CdZnCl4 (C2/m) / BLYP+D3 / mean electron effective mass 0.39 m_e
VN (P63/mmc), -1% biaxial strain in the (0001) plane / r²SCAN / volume 8 Å³/atom; vs measured: unstrained VN (Fm-3m): volume = 8.79 Å³/atom (diffraction)